When CuAl2 (I4/mcm) is measured, the bulk modulus is 113.4 GPa (4.2 K, ultrasonic pulse-echo). When theta-CuAl2 (I4/mcm) is calculated with rVV10, the bulk modulus is 98 GPa. In experiments on CoF3K (Pm-3m), the bulk modulus is 75.19 GPa (perovskite, 298 K, isothermal, ultrasonic pulse). We ran PET-OMat, Reuss's bound at 300 K, on a structure that the potential relaxed and DFT didn't on cubic perovskite CoF3K and found that its bulk modulus is 64 GPa. We ran PBE+D3 on Bi2MnTe4 (R-3m, rhombohedral) (remark: D3 may have made this false) and found that its bulk modulus is 39 GPa. Experiment gives SSiZr (P4/nmm) a bulk modulus of 141 GPa (tetragonal PbFCl-type, high-pressure synchrotron XRD). When SSiZr (P4/nmm, tetragonal) is calculated with r2SCANh, the bulk modulus is 138 GPa.